First-principles data

| Compound | Space group | System | Method | Remark | Volume [Å3/atom] | experiment |
|---|---|---|---|---|---|---|
| Mn2STe | P3m1 | - | r²SCAN | not the ground state | 27.1 | - |
| K2TaNbO6 | P4/mmm | - | SevenNet-l3i5 (machine-learned potential) | - | 13.2 | - |
| Au3Ag2Cu2Al2 | P3m1 | at 1.5 GPa | GGA-PBEsol | - | 15.0 | - |
| Na2BiNbO6 | R-3 | at 2 GPa | GGA-PBE | - | 12.7 | - |
| Ti2CuZnSi4 | P-4m2 | - | GGA-PBEsol | - | 13.6 | - |
| AlGaP2 | P-4m2 | - | GFN1-xTB (tight binding) | - | 22.0 | - |
| HfTi2VO8 | Pmmm | +1% [001] uniaxial strain | GGA-PBE | - | 11.1 | - |
| arsenopyrite iron arsenide sulfide | - | -4.5% biaxial strain parallel to (100) | PET-OMat-S (machine-learned potential) | - | 13.5 | unstrained FeAsS (P21/c): volume = 14.62 Å³/atom (diffraction) |
| PtTa4C4Sn | P3m1 | - | r²SCAN | - | 15.8 | - |
| Ba2BiTaO6 | Pmm2 | +2% [001] uniaxial strain | PET-MAD-S 1.6 (machine-learned potential) | - | 17.7 | - |
| FeB-type YNi | Pnma | - | GGA-PBE | - | 20.3 | volume = 20.34 Å³/atom (diffraction) |
| K2InBO4 | F-43m | - | PET-MAD-S 1.6 (machine-learned potential) | - | 15.8 | - |
| Ba2ZrTiO6 | Fm-3m | starting from the Fm-3m structure | MACE-MPA-0+D3(BJ) (machine-learned potential) | - | 14.0 | - |
| MnCoSn2 | Fm-3m | -0.8% biaxial strain parallel to (111) | PET-OMat-S (machine-learned potential) | not the ground state | 15.5 | - |
| CuRu2P2I2 | F-43m | +0.5% [111] uniaxial strain | PET-MAD-S 1.6 (machine-learned potential) | - | 22.1 | - |
| Na6AsPSe8 | P-4 | - | GGA-PBEsol | - | 24.0 | - |
| CuSnPbBr6 | P312 | at 8 GPa | PET-OMAD-S (machine-learned potential) | - | 24.8 | - |
| BNT (NaBiTi2O6) | Fm-3m | - | GGA-PBEsol | - | 11.4 | - |
| In3Ga3N4Sb2 | Cm | +1.5% biaxial strain parallel to (100) | GGA-PBEsol | - | 18.1 | - |
| Mo2STe3 | Imm2 | +0.5% biaxial strain parallel to (010) | r2SCAN+rVV10 | - | 24.3 | - |
| Ga2Al3As5 | I-4m2 | -0.8% biaxial strain in the (001) plane | r2SCAN+D3(BJ) | - | 22.3 | - |
| WSiC2 | I-42d | - | GGA-PBEsol | - | 11.6 | - |
| HfTi2Si2 | I4/mmm | +2.4% biaxial strain parallel to (110) | PET-OMat-S (machine-learned potential) | - | 17.0 | - |
| α-Sr2VO4 | - | +0.75% biaxial strain parallel to (110) | GGA-PBEsol | - | 12.9 | unstrained Sr2VO4 (I4/mmm): volume = 13.22 Å³/atom (diffraction) |
| HfTi3O8 | Immm | +0.75% biaxial strain parallel to (001) | GFN1-xTB (tight binding) | - | 9.8 | - |
| Ta3Co8Al | R3m | at 10 GPa | GGA-PBE | - | 12.0 | - |
| CoCu | Imma | - | PET-OMat-S (machine-learned potential) | - | 11.3 | - |
| In2Ga3N5 | R3m | - | SevenNet-l3i5+D3(BJ) (machine-learned potential) | - | 13.2 | - |
| TiInO3 | R3c | - | GGA-PBEsol | - | 11.3 | - |
| LiI | Fm-3m | - | GGA-PBE | - | 27.3 | volume = 27.00 Å³/atom (diffraction) |
| CuInPCl | P-6m2 | - | SevenNet-0 (machine-learned potential) | - | 23.8 | - |
| Ta2O5 | Pmmn | -1.5% uniaxial strain along [001] | GGA-PBEsol | - | 13.6 | unstrained Ta2O5 (Pmmm): volume = 12.73 Å³/atom (diffraction) |